{"compound": "InGaAlN3", "space_group": "P3m1, no. 156", "system": "-1.2% axial strain in the [0001] direction", "method": "MACE-MPA-0 (machine-learned potential)", "E(ε) − E(0) [meV/atom]": 1.902, "applied uniaxial stress (σ > 0 for tension) [GPa]": -4.043}
{"compound": "Y2ScInN4", "space_group": "I-4m2", "method": "GGA-PBE", "remark": "without LO-TO splitting", "highest-frequency Γ mode without LO–TO splitting [cm⁻¹]": 465}
{"compound": "SrCaO2", "space_group": "R-3m, no. 166", "system": "+2.4% axial strain in the [0001] direction", "method": "LDA", "remark": "doubtful: the differences between the cells may be largely numerical noise or rounding", "electron effective mass [m_e]": 0.53}
{"compound": "MoNb", "space_group": "P4/mmm, no. 123", "method": "GGA-PBE", "remark": "doubtful", "mean density of states in a window of roughly ±0.2 eV centred on EF [states/eV per atom]": 0.675, "⟨vF⟩ [10⁵ m/s]": 6.991}
{"compound": "GaSb", "space_group": "I-4m2, no. 119", "method": "RPBE", "lowest Γ-point phonon frequency excluding acoustic modes (imaginary reported as negative) [cm⁻¹]": 43.27}
{"compound": "GaAlSb2", "space_group": "P3m1, no. 156", "method": "PBE+D3", "electron effective mass [m_e]": 0.05}
{"compound": "Co2B", "space_group": "I4/mcm, no. 140", "method": "GGA-PBE", "mean density of states in a window of roughly ±0.2 eV centred on EF [states/eV per atom]": 0.907, "spin polarization near the Fermi level [%]": -50.09, "largest local magnetic moment (spin contribution) [μB]": 1.222, "observed": "ordered moment 0.764 μB (for Co, saturation magnetization)"}
{"compound": "MnCl2", "space_group": "C2/m, no. 12", "system": "(001) plane strained biaxially by +1.2%", "method": "LDA", "largest local magnetic moment (spin contribution) [μB]": 4.268, "E(ε) − E(0) [meV/atom]": 1.476, "mean biaxial stress (tension positive) [GPa]": 0.945}
{"compound": "SnGe", "space_group": "R3m, no. 160", "system": "(0001) plane strained biaxially by +0.8%", "method": "GGA-PBEsol", "lattice parameter along the a axis [angstrom]": 4.352, "unit-cell edge length c [angstrom]": 53.08, "crystal density [g/cm^3]": 5.474, "⟨dNN⟩ [angstrom]": 2.604, "minimum distance from Ge to its nearest neighbors [angstrom]": 2.465, "longest Ge–neighbour distance in the first coordination sphere [angstrom]": 2.662}
{"compound": "Mg2GeSiN4", "space_group": "Pc, no. 7", "method": "r²SCAN", "reciprocal of the direction-averaged inverse hole effective mass [m_e]": 1.665}
{"compound": "MoSeTe", "system": "free-standing 2D crystal, isotropic in-plane strain of -2.4%", "method": "LDA", "E(ε) − E(0) [meV/atom]": 17.24, "average in-plane stress (tensile positive) [N/m]": -3.540}
{"compound": "L21 Ni2MgSn", "method": "GGA-PBEsol", "mean density of states in a window of roughly ±0.2 eV centred on EF [states/eV per atom]": 0.519, "⟨vF⟩ [10⁵ m/s]": 6.333}
{"compound": "CaPbZr2O6", "space_group": "Pmm2, no. 25", "method": "WC", "remark": "doubtful: it includes the strain energy of another functional's geometry", "enthalpy of formation [eV per atom]": -3.07}
{"compound": "PbSiCSn", "space_group": "R3m, no. 160", "method": "LDA", "mean density of states in a window of roughly ±0.2 eV centred on EF [states/eV per atom]": 0.328}
{"compound": "AlBNAs", "space_group": "Pmm2, no. 25", "system": "at the lattice parameters of GaBNAs", "method": "LDA", "mean density of states in a window of roughly ±0.2 eV centred on EF [states/eV per atom]": 0.313, "⟨vF⟩ [10⁵ m/s]": 5.706}
{"compound": "BaCaTi2O6", "space_group": "Fm-3m, no. 225", "method": "GGA-PBE", "calculated lowest direct bandgap [eV]": 1.878}
{"compound": "Lu3Ru2", "space_group": "P63/m, no. 176", "method": "GGA-PBE", "enthalpy of formation [eV per atom]": -0.29}
{"compound": "Ta2WMoC4", "space_group": "Amm2", "system": "-3% biaxial strain in the (010) plane", "method": "r²SCAN+SOC", "calculated energy band gap [eV]": 0.00}
{"compound": "GdInGa2O6", "space_group": "Cm, no. 8", "method": "MACE-MPA-0 (machine-learned potential)", "bulk modulus [GPa]": 110}
{"compound": "sinoite (Si2N2O)", "system": "5 GPa", "method": "GGA-PBE", "atomic volume [Å3/atom]": 11.7, "observed": "Si2N2O (Cmc21) at ambient pressure: volume 11.81 Å³/atom (diffraction)"}
{"compound": "BiSbSe2Te", "space_group": "R3m", "system": "+1.5% biaxial strain in the (0001) plane", "method": "r²SCAN+D3(BJ)", "atomic volume [Å3/atom]": 30.1}
{"compound": "SrSnSe2", "space_group": "R-3m, no. 166", "method": "GGA-PBE", "electron effective mass [m_e]": 0.21}
{"compound": "ZrO2", "space_group": "P42/nmc", "system": "+2.4% biaxial strain in the (001) plane", "method": "GGA-PBE", "E(ε) − E(0) [meV/atom]": 20.25, "mean biaxial stress (tension positive) [GPa]": 11.65}
{"compound": "FePtNi6", "space_group": "Pmm2, no. 25", "system": "(010) plane strained biaxially by +1%", "method": "EAM (force field)", "E(ε) − E(0) [meV/atom]": 1.993, "mean biaxial stress (tension positive) [GPa]": 2.888}
{"compound": "ZnTiCO", "space_group": "R3m, no. 160", "method": "GGA-PBE", "lattice parameter along the a axis [angstrom]": 3.418, "unit-cell edge length c [angstrom]": 15.24, "crystal density [g/cm^3]": 4.564, "⟨dNN⟩ [angstrom]": 1.927, "minimum distance from O to its nearest neighbors [angstrom]": 2.024, "longest O–neighbour distance in the first coordination sphere [angstrom]": 2.024}
{"compound": "CSi3", "space_group": "P3m1, no. 156", "method": "Tersoff (force field)", "atomic volume [Å3/atom]": 14.5}
{"compound": "LaScNb2O8", "space_group": "C2, no. 5", "system": "at the lattice parameters of LaYNb2O8", "method": "GGA-PBEsol", "remark": "doubtful", "reciprocal of the direction-averaged inverse hole effective mass [m_e]": 1.694}
{"compound": "WMo3", "space_group": "P2/m, no. 10", "method": "EAM (force field)", "atomic volume [Å3/atom]": 15.8}
{"compound": "monoclinic Ga2S3", "space_group": "Cc, no. 9", "method": "GGA-PBEsol", "reciprocal of the direction-averaged inverse hole effective mass [m_e]": 0.676}
{"compound": "Sb2S2Te", "space_group": "I4/mmm, no. 139", "method": "PET-OMat-S (machine-learned potential)", "lowest Γ-point phonon frequency excluding acoustic modes (imaginary reported as negative) [cm⁻¹]": -72.56}
{"compound": "YGa2N3", "space_group": "P-3m1, no. 164", "method": "PET-OMAD-S (machine-learned potential)", "elastic modulus C44 [GPa]": 80.33, "VRH Poisson's ratio": 0.316, "vL (polycrystal) [km/s]": 6.487, "polycrystalline shear wave velocity [km/s]": 3.364, "θD from the mean sound velocity [K]": 503.8}
{"compound": "WMo3Se8", "space_group": "P-6m2, no. 187", "system": "-1% axial strain in the [1-100] direction", "method": "PET-MAD-S 1.6+D3(BJ) (machine-learned potential)", "E(ε) − E(0) [meV/atom]": 1.035, "applied uniaxial stress (σ > 0 for tension) [GPa]": -1.628}